Calculated properties

GW (G₀W₀@PBEsol) run on antifluorite potassium selenide finished: computed E_g (direct) = 3.679 eV
DFT (PBEsol) run on MnTi₂S₂Se₂ (No. 12) finished: mean atomic volume = 17.0 Å^3/atom
DFT (PBE) run on ordered Zr₀.₅Ti₀.₅Si₂ (No. 38), +1% biaxial strain in the (001) plane, other dimensions held finished: ⟨d_NN⟩ = 2.566 Å, distance from titanium to the closest atom in its first coordination shell = 2.648 Å, longest center-to-vertex distance in the Ti coordination polyhedron = 2.814 Å
r2SCAN meta-GGA run on ordered MoS₀.₅Te₁.₅ (No. 164), -1.5% biaxial strain in the (0001) plane (remark: doubtful: the gap is so narrow that the bands may be crossed or inverted) finished: computed E_g (direct) = 0.094 eV
rev-vdW-DF2 run on PtNiGe (No. 194) finished: mean density of states in a window of roughly ±0.2 eV centred on E_F = 0.599 states/eV per atom
r2SCAN meta-GGA run on BaLiAgGeSe₄ (No. 82), +3% uniaxial strain along [001] (remark: without LO-TO splitting) finished: ω_max(Γ) = 317 cm-1
GFN1-xTB (tight binding) run on HfSi₇C₈ (No. 156) finished: hole eff. mass (directional harmonic avg.) = 1.431 m_0, second-order elastic constant C11 = 355.8 GPa, second-order elastic constant C12 = 112.5 GPa, second-order elastic constant C13 = 81.06 GPa, second-order elastic constant C33 = 380.8 GPa
HSE06 hybrid DFT run on Pb2TiRuO6 (Pmm2), +1.6% biaxial strain in the (001) plane, other dimensions held finished: maximum local spin moment = 1.098 μB
DFT (PBEsol) run on xifengite (Fe₅Si₃) finished: mean density of states in a window of roughly ±0.4 eV centred on E_F = 0.876 states/eV per atom, spin polarisation of the electronic states near the Fermi level = -34.73 %, maximum local spin moment = 1.684 μB; vs experiment: ordered moment = 1.55 μB (Mn5Si3 type, for Fe, other of two inequivalent Fe sites)
r2SCAN meta-GGA run on NbRuCoAl (P4mm) finished: computed energy gap = 0.00 eV
SevenNet-0 (machine-learned potential) run on In₂GaAlO₆ (No. 146), +3% shear strain between [11-20] and [1-100] finished: strain energy = 2.403 meV/atom, shearing stress = 2.289 GPa
DFT (PBE) run on Dy₂SmMn₂Ge₂ (No. 57) finished: mean atomic volume = 21.4 Å^3/atom
DFT (PBEsol) run on Pd₃AuCu₄ (No. 25) finished: mean atomic volume = 13.4 Å^3/atom
DFT (PBEsol) run on Ge5Si7 (Pmm2) finished: mean atomic volume = 21.2 Å^3/atom
SevenNet-0 (machine-learned potential) run on ordered NiGe₀.₅Si₀.₅ (No. 11), -1% biaxial strain in the (001) plane finished: mean atomic volume = 12.8 Å^3/atom
PW91 run on MoCo₂Al (No. 123) finished: mean density of states in a window of roughly ±0.2 eV centred on E_F = 1.209 states/eV per atom, ⟨v_F⟩ = 2.300 10⁵ m/s, spin polarisation of the electronic states near the Fermi level = -10.81 %
SCAN run on Pd2Ag7Cu3Sn4 (Pm), -1.2% uniaxial strain along [001] finished: mean density of states in a window of roughly ±0.4 eV centred on E_F = 0.296 states/eV per atom
r2SCAN meta-GGA run on HfTaMo₂ (No. 123) finished: mean density of states in a window of roughly ±0.2 eV centred on E_F = 1.174 states/eV per atom, ⟨v_F⟩ = 4.803 10⁵ m/s
DFT-LDA run on ordered Ge₀.₅Si₀.₅O₂ (No. 65) finished: static dielectric constant = 11.5
PET-OMAD-S+D3(BJ) (machine-learned potential) run on Sn3S5Se (P3m1), -2.25% biaxial strain in the (0001) plane, other dimensions held finished: strain energy = 11.79 meV/atom, average in-plane stress (tensile positive) = -4.131 GPa
SevenNet-0 (machine-learned potential) run on ordered Sc₀.₇₅In₀.₂₅N (No. 65), -1% uniaxial strain along [001] finished: strain energy = 0.958 meV/atom, σ (uniaxial, tension positive) = -2.614 GPa
DFT (PBE) run on HfCo₆Ge₆ (No. 191), -1.2% biaxial strain in the (0001) plane finished: computed energy gap = 0.00 eV
DFT-LDA run on Pt₄Se₃S₃Te₂, two-dimensional structure (remark: doubtful) finished: CBM depth below vacuum = 4.98 eV
PET-OMat-S (machine-learned potential) run on ordered Hg₀.₅Zn₀.₅Te (No. 186) finished: ΔH_f = -0.30 eV atom⁻¹
DFT (PBE) run on ZrSiTe (P4/nmm) finished: lowest zone-center optical phonon frequency (negative if imaginary) = 68.49 cm-1
PET-OMAD-S (machine-learned potential) run on SrPbSe₂ (No. 166) finished: ΔH_f = -1.28 eV atom⁻¹
PET-OMat-S (machine-learned potential) run on CdZn₅O₆ (No. 156), -1.5% biaxial strain in the (0001) plane finished: mean atomic volume = 12.9 Å^3/atom
rigid-ion Morse (force field) run on Ca₂ZrTiO₆ (No. 99) (remark: doubtful: it relaxed to a cell whose proportions differ from the given one's by over 8%) finished: lowest zone-center optical phonon frequency (negative if imaginary) = -187.2 cm-1
SevenNet-l3i5 (machine-learned potential) run on Nb₄Ag (No. 139) (remark: doubtful: it relaxed to a cell whose proportions differ from the given one's by over 8%) finished: mean atomic volume = 18.5 Å^3/atom
PBE+D4 run on AgLi2Sb (Fm-3m) finished: mean atomic volume = 17.0 Å^3/atom; vs experiment: AgLi2Sb (F-43m): volume = 17.83 Å³/atom (diffraction)
DFT (PBEsol) run on AlWMo₂ (No. 10), -0.8% biaxial strain in the (100) plane finished: mean atomic volume = 15.1 Å^3/atom
MACE-MPA-0 (machine-learned potential) run on WSSe, two-dimensional structure finished: lowest zone-center optical phonon frequency (negative if imaginary) = 176.4 cm-1